DFT results

- ordered Sn0.0625Si0.4375Ge0.5 in Cm: MACE-MPA-0 (machine-learned potential) lowest zone-centre optic mode frequency (negative when imaginary) 57.81 cm-1
- C15 Laves phase TaV2: DFT-LDA cell volume per atom 14.3 Å³/atom; vs observed: volume = 15.29 Å³/atom (diffraction)
- Al3As3Ga2Sb2 in Cm: BLYP me* 0.03 m_0
- Cr2ReWZr2 in C2/m: DFT (PBE) density of states within about 0.2 eV of the Fermi energy 0.591 states/eV per atom
- AlNbO4 in P-421m: GLLB-SC calculated band gap 5.15 eV
- HfMoN2 in P-6m2: DFT-LDA density of states within about 0.2 eV of the Fermi energy 0.609 states/eV per atom, Fermi-surface average of vF 3.011 10⁵ m/s
- BiLiO12V4 in P-1, at 7.5 GPa: DFT (PBEsol) cell volume per atom 10.9 Å³/atom
- HfSnO4 in P-3m1: DFT (PBEsol) harmonic mean of the directional hole effective masses 1.616 m_0
- Mo4Se4Te6Ti in P3m1: rev-vdW-DF2 formation energy per atom -0.33 eV atom⁻¹
- Ba2O6SnTi in Fm-3m, +2.25% biaxial strain in the (110) plane: DFT (PBE) lowest zone-centre optic mode frequency (negative when imaginary) 100.0 cm-1, orientationally averaged electronic relative permittivity εr,∞ 5.431, orientationally averaged refractive index in the long-wavelength limit 2.331
- CaCdCl4 in C2/m: HSEsol calculated Eg^dir 5.095 eV
- CGePb2 in P-4m2: PET-OMAD-S (machine-learned potential) c44 22.12 GPa, Poisson's ratio (Voigt–Reuss–Hill average) 0.348, longitudinal wave velocity of the polycrystalline aggregate 3.140 km s⁻¹, polycrystalline shear wave velocity 1.515 km s⁻¹, θD^el 174.8 K
- ordered Cd0.75Zn0.25O in Pmm2: DFT (PBEsol) (remark: doubtful) density of states within about 0.2 eV of the Fermi energy 0.027 states/eV per atom
- LiNbO3-type MgO3Si, -1.6% uniaxial strain along [1-100]: revPBE strain energy 2.816 meV/atom, uniaxial stress (tension positive) -6.056 GPa
- Sn6C in P-31c: rev-vdW-DF2 density 7.209 g cm⁻³, mean distance to the closest neighbouring atom 2.469 Å, unit-cell edge length a 5.940 Å, lattice constant c 10.92 Å, average distance from the C site to its 6 nearest neighbors 2.469 Å
- Ag4Al3O8V in R-3m: r2SCAN meta-GGA largest single-site spin moment (m_max) 1.780 μ_B